| Compound | Symmetry | Case | experiment | Functional | Mean atomic volume [Å³/atom] |
|---|---|---|---|---|---|
| GdReOs | Cmcm | - | - | DFT (r2SCAN) | 18.4 |
| TaVNi2Sn2 | P63/mmc | - | - | DFT (r2SCAN) | 15.6 |
| WRu4Al3 | Im-3m | - | - | DFT (r2SCAN) | 13.7 |
| SrZrO3 | Imma | - | SrZrO3 (Pnma): volume 13.79 Å³/atom (diffraction) | r2SCAN+U | 13.9 |
| ZrRu2P2 | I4/mmm | - | - | DFT (r2SCAN) | 14.6 |
| LiGaSi2O6 | C2 | - | LiGaSi2O6 (P21/c): volume 10.07 Å³/atom (265 K, diffraction) | DFT (r2SCAN) | 13.1 |
| TiVCo4Si2 | P4/mmm | - | - | DFT (r2SCAN) | 11.4 |
| Be4Si2O7(OH)2 | Cmc21 | - | volume 8.94 Å³/atom (diffraction) | r2SCAN+rVV10 | 8.8 |
| MnO2 | C2/m | - | MnO2 (P42/mnm): volume 9.25 Å³/atom (diffraction) | DFT (r2SCAN) | 14.7 |
| Ba2Ca4CuHg | P4/mmm | - | - | DFT (r2SCAN) | 37.2 |
| BaCu2Te2 | I4/mmm | no spin | - | DFT (r2SCAN) | 25.9 |
| Hf6Ir8Be8Si7 | Fm-3m | - | - | DFT (r2SCAN) | 13.2 |